6H-BaFeO$_{3}$ in P6$_{3}$/mmc, hexagonal, neutral iron-site vacancy ($\mathrm{V_{Fe}}$) (site 1 of 2), 30 atoms/cell by PBEsol+DMFT → largest lasting moment of a d shell in the paramagnet 3.913 μB, largest instantaneous moment of a d shell 4.051 μB
elpasolite K$_{2}$NaCrF$_{6}$, (110) facet, t$_{film}$ = 11.7 Å by N12 (remark: doubtful: it includes the strain energy of another functional's geometry) → surface energy 0.42 J/m²
MgAg$_{5}$Ga$_{6}$ in C2/m, monoclinic, (010) facet, t$_{film}$ = 8.8 Å by hybrid DFT (HSE06) (remark: doubtful: it includes the strain energy of another functional's geometry) → surface energy 0.69 J/m²
Sc$_{2}$Ni$_{2}$Zn in Immm, orthorhombic, (010) facet, t$_{film}$ = 10.2 Å by DFT (PBEsol) → work function 3.97 eV
Ga$_{3}$Al$_{3}$P$_{5}$As in P2, monoclinic, neutral gallium-on-phosphorus antisite defect ($\mathrm{Ga_{P}}$) (site 1 of 3), 24 atoms/cell by hybrid DFT (HSE06) → calculated widest gap near the Fermi level 0.533 eV, calculated gap between filled and empty levels 0.000 eV
L12 MnPt$_{3}$ by DFT (r2SCAN) → density of states within about 0.4 eV of the Fermi level 0.684 states/eV per atom, spin polarisation near the Fermi level 16.21 %, largest spin moment on one atom 4.044 μB [observed: ordered moment = 3.6 μB (for Mn, 77 K, neutron diffraction with magnetization)]
Ga$_{2}$Al$_{3}$O$_{8}$ in C2/m, monoclinic, (100) facet, t$_{film}$ = 9.0 Å by OFR2 (remark: doubtful: it includes the strain energy of another functional's geometry) → surface energy 1.14 J/m²
BaMo3Te3, (0001) film, about 11 Å thick, with Ca for the outermost Ba by DFT (PBEsol) → calculated band gap 0.00 eV
MnV$_{2}$WO$_{8}$ in Cmmm, orthorhombic by DFT (r2SCAN) → density of states within about 0.4 eV of the Fermi level 0.298 states/eV per atom, spin polarisation near the Fermi level 99.00 %, largest spin moment on one atom 4.081 μB
strontium titanate in P2$_{1}$/m, monoclinic, (100) facet, t$_{film}$ = 21.5 Å by DFT (PBEsol) → calculated smallest direct gap 3.405 eV [observed: bulk SrTiO3 (perovskite, Pm-3m): smallest direct gap = 3.75 eV (ellipsometry)]
Ta4MoSe10 in Cm by HSE06+D3(BJ) → density of states within about 0.4 eV of the Fermi level 0.437 states/eV per atom
PNO in Cc, monoclinic, sulfur atom occupying an oxygen lattice site ($\mathrm{S_{O}}$), 1 in every 12 substituted by DFT (r2SCAN) → substitution energy 3.75 eV
RhIn$_{2}$ in Fm$\bar{3}$m, cubic, (110) facet, t$_{film}$ = 11.1 Å by DFT (PBEsol) → surface energy 1.07 J/m²
GaAlS$_{3}$ in Cmc2$_{1}$, orthorhombic, neutral aluminum-site vacancy ($\mathrm{V_{Al}}$), 30 atoms/cell by HSE06+D3(BJ) → calculated widest gap near the Fermi level 2.497 eV, calculated gap between filled and empty levels 0.273 eV, net spin moment of the cell 3 μB, largest spin moment on one atom 0.561 μB
CaPt$_{3}$P in I4mm, tetragonal, neutral calcium interstitial ($\mathrm{Ca_{i}}$), pure-element reservoirs, 25-atom supercell by AM05 (remark: doubtful: it includes the strain energy of another functional's geometry) → formation energy 2.18 eV
NbFe$_{2}$In in Fm$\bar{3}$m, cubic, (110) facet, t$_{film}$ = 4.3 Å by r2SCAN+SOC → work function 4.42 eV
SrZrGe$_{2}$O$_{7}$ in C2, monoclinic by TASK → calculated widest gap near the Fermi level 5.977 eV, calculated gap between filled and empty levels 5.977 eV
NbW$_{3}$ in Fm$\bar{3}$m, cubic, (110) facet, t$_{film}$ = 9.0 Å by DFT (r2SCAN) → surface energy 3.25 J/m²
magnesium heptaboride in C2/m, monoclinic, oxygen atom occupying a boron lattice site ($\mathrm{O_{B}}$) (site 1 of 5), 1 in every 56 substituted by DFT (r2SCAN) → net spin moment of the cell 1 μB, largest spin moment on one atom 0.105 μB
D022 vanadium trialuminide, zirconium atom occupying an aluminum lattice site ($\mathrm{Zr_{Al}}$) (site 1 of 2), 1 in every 27 substituted by HSEsol (remark: doubtful: the average over energy may be far from the value at the Fermi level itself, and can even change the other way) → density of states within about 0.4 eV of the Fermi level 0.156 states/eV per atom
Li$_{4}$NbSnF$_{12}$ in C2/m, monoclinic by PET-MAD-S 1.6 (machine-learned potential) → bulk modulus 63 GPa
Ta$_{6}$Al$_{7}$ in R$\bar{3}$m, rhombohedral by PET-OMat-S (machine-learned potential) → formation energy -0.25 eV per atom
Ti$_{2}$GaN in R3m, rhombohedral by HISS → density of states within about 0.2 eV of the Fermi level 0.326 states/eV per atom, mean Fermi velocity 4.984 10⁵ m/s
Ga$_{5}$AlSb$_{6}$ in Pm, monoclinic, neutral gallium-on-antimony antisite defect ($\mathrm{Ga_{Sb}}$) (site 3 of 6), pure-element reservoirs, 24-atom supercell by PET-MAD-S 1.6 (machine-learned potential) → formation energy 1.47 eV